DFT results

When tetragonal CdSnO2 (P4mm) (at 2 GPa) is calculated with r2SCAN+D3(BJ) (remark: without LO-TO splitting), the maximum zone-center phonon frequency (no LO-TO splitting) is 505 cm^-1.

When an ultrathin sheet of WTe2 (+1.6% uniaxial strain in its plane, at right angles to a shortest lattice vector, other dimensions held) is calculated with PW91, the electron affinity is 3.84 eV.

We ran SCC-DFTB (tight binding) on open-framework Si (Si24) and found that its electron effective mass is 0.40 m0. In experiments on Si (phase not stated), the electron mass is 0.19 m_e (lowest value of the anisotropic mass).

We ran r2SCAN on B1 LiCl (-2% biaxial strain in the (110) plane) and found that its E(ε) − E(0) is 3.539 meV atom⁻¹ and its average in-plane stress (tensile positive) is -1.679 GPa.

We ran PBEsol on orthorhombic MoPt2Si3 (Pmc21) (+2% uniaxial strain along [100]) and found that its V/N is 14.6 A^3/atom. Experimentally, unstrained MoPt2Si3 (Pmc21) has a volume of 14.57 Å³/atom (293 K, diffraction).

We ran r2SCAN on anti-Ruddlesden–Popper Ca4Bi2O and found that its bulk elastic modulus is 50 GPa.

When orthorhombic TiVO4 (Cmmm) is calculated with PBE, the a-axis lattice constant is 6.516 Å, the unit cell dimension b is 6.576 Å, the cell parameter along the c axis is 2.903 Å, the mass per unit volume is 4.347 g/cm^3, the mean nearest-neighbour distance is 1.935 Å and the minimum first-shell distance around O is 1.926 Å.

We ran PET-OMat-S (machine-learned potential) on TaAg3 (Pm-3m) (-3% uniaxial strain along [111]) and found that its E(ε) − E(0) is 4.869 meV atom⁻¹ and its axial stress under uniaxial loading (tensile positive) is -2.599 GPa.

When a sheet of AgBiCl4 is calculated with PBEsol, the mean nearest-neighbour distance is 2.691 Å, the thickness between the outermost atoms is 3.221 Å, the a-axis lattice constant is 3.970 Å, the unit cell dimension b is 7.021 Å and the average Ag-site bond length (6 nearest neighbors) is 2.768 Å.

When cubic CdAg2Sn (Fm-3m) is calculated with PBE, the E_form is 0.04 eV atom⁻¹.

We ran LDA on LaTiO2S (P4/mmm) (remark: doubtful: it includes the strain energy of another functional's geometry) and found that its E_form is -2.81 eV atom⁻¹.

We ran PET-MAD-S 1.6 (machine-learned potential) on MoP (P63/mmc) and found that its V/N is 14.4 A^3/atom. In the lab, MoP (P-6m2) shows a volume of 14.35 Å³/atom (diffraction).

We ran PBE on tetragonal NaBrF (I4/mmm) and found that its electron effective mass is 0.69 m0.

When tetragonal TlScF4 (P4/mmm) is calculated with WC, the electron effective mass is 0.56 m0.

When SrAgSCl (P4/nmm) is calculated with SevenNet-0 (machine-learned potential), the elastic constant C44 is 4.05 GPa, the ν_VRH is 0.403, the v_L (polycrystal) is 3.260 km/s, the polycrystalline transverse sound velocity is 1.313 km/s and the θ_D from the mean sound velocity is 154.5 K.

We ran r2SCAN on Y2HfSiO7 (Cm) and found that its average Hf-site bond length (4 nearest neighbors) is 1.959 Å.

When orthorhombic VMn2Al4 (Cmmm) is calculated with PBE, the net magnetic moment μ is 0.36 Bohr magnetons per atom.

When CuPt-ordered In2AsSb is calculated with PBEsol (remark: doubtful), the density of states within about 0.2 eV of the Fermi energy is 0.035 states/eV per atom.

When tetragonal BaMn2SnO6 (P4/mmm) is calculated with PBEsol, the V/N is 11.3 A^3/atom.

We ran PET-OMAD-S (machine-learned potential) on monoclinic Pt3NiSi4 (Pm) (+2% biaxial strain in the (001) plane) and found that its V/N is 14.4 A^3/atom.

We ran r2SCAN on monoclinic MgGeO3 (Cm) (+1% uniaxial strain along [100]) (remark: doubtful: the result may have an error that comes from the set-up or the analysis) and found that its longest O bond length in the first coordination shell is 2.167 Å.

When hexagonal SiC (P63/mmc) is calculated with PBEsol, the mass per unit volume is 3.993 g/cm^3, the mean nearest-neighbour distance is 2.028 Å, the a-axis lattice constant is 2.852 Å, the cell parameter along the c axis is 4.735 Å and the shortest interatomic distance involving Si is 2.028 Å. Experimentally, SiC (hexagonal, P63mc) has a density of 3.2 g/cm³ (300 K).

We ran rev-vdW-DF2 on cubic Ru2FeSn (Fm-3m) and found that its E_form is 0.03 eV atom⁻¹.

When monoclinic Hf3ScTi4Si8 (Pm) (+0.8% biaxial strain in the (001) plane) is calculated with PBEsol, the V/N is 15.9 A^3/atom.